Simulation summary

Calculations on Cd3O2Se [P-3m1] with DFT-PBEsol yield a density of states within about 0.2 eV of the Fermi level of 0.137 states/eV per atom. Calculations on Al7As3PSb3 [P1] with DFT-PBE yield an energy of formation of -0.35 eV/atom. Calculations on TiMn6P4 [P-6m2] with DFT-PBE yield an energy of formation of -0.66 eV/atom. Calculations on ZrSi [Cmmm] with DFT-PBEsol yield a volume of 17.5 Å³/atom. In experiments on ZrSi (Cmcm), the volume is 17.49 Å³/atom (diffraction).